Formula, Space group, Case, Theory, Remark, Result, experiment
wurtzite ZnSe, P63mc, +2% biaxial strain in the (0001) plane, DFT (PBEsol), -, lattice parameter along the a axis 4.059 Å; unit-cell edge length c 6.460 Å; mass density 5.200 g/cm³; average nearest-neighbor distance 2.452 Å; minimum first-shell distance around Zn 2.452 Å; longest Zn bond length in the first coordination shell 2.469 Å, "unstrained ZnSe (wurtzite, P63mc): a = 3.996, c = 6.55 Å, density = 5.26 g/cm³ (300 K)"
trigonal Hf2S2TeSe, P3m1, -, DFT-LDA, -, DOS near EF (about ±0.4 eV) 0.174 states/eV per atom, -
orthorhombic MnZnTiO4, Imma, "ε_[001] = +0.75%, uniaxial", DFT (PBE), -, computed bandgap energy 0.00 eV, -
rhombohedral Y2ScInN4, R3m, -, DFT-LDA, -, electron band mass 0.37 m_0, -
rhombohedral GaAlO3, R32, -, r2SCAN meta-GGA, -, directional harmonic mean hole mass ⟨1/mh*⟩⁻¹ 1.518 m_0, -
rhombohedral GeSi2N4, R3m, -, PET-MAD-S 1.6 (machine-learned potential), -, volume per atom 8.7 Å3/atom, -
orthorhombic GeSi3, Imm2, +0.5% isotropic strain within the (010) plane, Tersoff (force field), without LO-TO splitting, ω_max(Γ) 520 cm⁻¹, "Si0.75Ge0.25 (diamond-type random alloy, Fd-3m): highest zone-centre phonon = 502 cm⁻¹ (film, 300 K, Raman scattering)"
trigonal CdZnS2, P3m1, -, PET-OMAD-S (machine-learned potential), -, lowest optical phonon frequency at Γ (imaginary shown as negative) 53.33 cm⁻¹, -
K4PtNiH4, P4/mmm, -3% uniaxial strain along [110], DFT (PBEsol), without LO-TO splitting, ω_max(Γ) 1980 cm⁻¹, -
L12 Pd3Sn, Pm-3m, -, DFT (PBE), -, polycrystalline shear modulus in the Voigt-Reuss-Hill approximation 54.80 GPa; VRH-averaged elastic modulus E 146.5 GPa; elastic tensor component C11 204.0 GPa; elastic tensor component C12 122.7 GPa; elastic tensor component C44 66.93 GPa; Poisson's ratio νH in the Hill approximation 0.337, -
rhombohedral ScCu3S3, R-3, -, DFT (PBE), -, computed bandgap energy 0.97 eV, "ScCu3S3 (trigonal, P-3): band gap = 1.86 eV (thermal gap from conductivity)"
tetragonal barium metatitanate, P4mm, "ε_[110] = -2.4%, uniaxial", DFT (PBEsol), -, energy relative to the unstrained structure 6.540 meV per atom; uniaxial normal stress (compression negative) -6.715 GPa, -